First-principles data

In experiments on C5H5Br3GaN (P21/c), the volume is 16.45 Å³/atom (123 K, diffraction). According to LDA, C5H5Br3GaN (space group P21/c) has a volume of 14.4 Å³/atom.
According to r²SCAN, RhCs2Cl2Br4 (space group I4/mmm) has a volume of 32.6 Å³/atom.
At the MACE-MPA-0 (machine-learned potential) level, Cr2TaB4 (space group Immm) shows a volume of 8.8 Å³/atom.
According to LDA, CaCoSb2 (space group P4/nmm) (at 8 GPa) has a volume of 19.3 Å³/atom.
According to MS-PBEl, AlAuTi (space group P63/mmc) has a volume of 16.2 Å³/atom.
At the SOGGA level, GaTi3Zr3Hf (space group P3m1) shows a volume of 19.0 Å³/atom.
According to r²SCAN+SOC, Al2W (space group P6422) has a volume of 15.2 Å³/atom.
At the HSE06 level, Hf2V3Rh (space group R-3m) shows a volume of 16.0 Å³/atom.
At the BEEF-vdW level, RuCo3 (space group P-6m2) shows a volume of 11.8 Å³/atom.
According to rVV10, Rh3Mn2Ge (space group P-3m1) (under an applied pressure of 6 GPa) has a volume of 13.9 Å³/atom.
At the PBEsol level, Co2CeBaO6 (space group P4/mmm) (under an applied pressure of 6 GPa) shows a volume of 10.5 Å³/atom.
In experiments on Ta2Ba4O9 (P63/m), the volume is 17.83 Å³/atom (diffraction). At the r²SCAN level, 6H-Ta2Ba4O9 (space group P63/m) shows a volume of 17.7 Å³/atom.
At the PBEsol level, Co5NbTi4 (space group P4/mmm) (-1.6% isotropic strain within the (100) plane) shows a volume of 12.6 Å³/atom.
According to MACE-MPA-0 (machine-learned potential), dimolybdenum carbide (space group Pbcn) has a volume of 12.4 Å³/atom.
According to PET-OMat-S (machine-learned potential), Cu5NiRh4 (space group P3m1) has a volume of 12.9 Å³/atom.
According to PET-OMAD-S (machine-learned potential), In3Ru7 (space group C2/m) has a volume of 15.2 Å³/atom.
As measured, C10H6N4O4 (Fmmm) at ambient pressure has a volume of 9.86 Å³/atom (293 K, diffraction). At the LDA level, C10H6N4O4 (space group Fmmm) (under an applied pressure of 1.5 GPa) shows a volume of 8.4 Å³/atom.
According to SevenNet-l3i5 (machine-learned potential), Mg6AuCu3 (space group Amm2) has a volume of 17.5 Å³/atom.
At the PET-OMat-S (machine-learned potential) level, FeCuBr2I2 (space group P1) (+1% isotropic strain within the (010) plane) shows a volume of 36.5 Å³/atom.
According to PBEsol, Cs3TaSeTe3 (space group R3m) has a volume of 44.9 Å³/atom.
As measured, GaP (F-43m) has a volume of 20.24 Å³/atom (diffraction). At the WC level, rock-salt GaP (space group Fm-3m) shows a volume of 16.6 Å³/atom.
At the PET-OMAD-S (machine-learned potential) level, ordered Sc3Te0.5Se0.5 (space group Amm2) (+3% isotropic strain within the (001) plane) shows a volume of 22.5 Å³/atom.
At the PET-MAD-S 1.6 (machine-learned potential) level, Ti2YLiO6 (space group R3) (-0.5% [11-20] uniaxial strain) shows a volume of 10.9 Å³/atom.
At the SevenNet-0+D3(BJ) (machine-learned potential) level, C2F3N (space group Cmc21) (under an applied pressure of 3 GPa) (remark: doubtful: it relaxed to a cell whose proportions differ from the given one's by over 8%) shows a volume of 12.7 Å³/atom.